Simulation summary

We ran B1WC on Na2TiGeO5 (P4/nmm) and found that its calculated widest band gap in the vicinity of the Fermi level is 5.088 eV and its calculated energy of the lowest unoccupied state relative to the highest occupied state is 5.088 eV.

We ran DD-RSH-CAM on the point defect Hf_Sn (6-fold site) in Sn3O4 (P2_1/c) (1 in every 12 substituted) and found that its calculated widest band gap in the vicinity of the Fermi level is 2.872 eV and its calculated energy of the lowest unoccupied state relative to the highest occupied state is 2.872 eV. Experiment gives Sn3O4 (P21/c) a band gap of 2.61 eV (nanostructure, diffuse reflectance).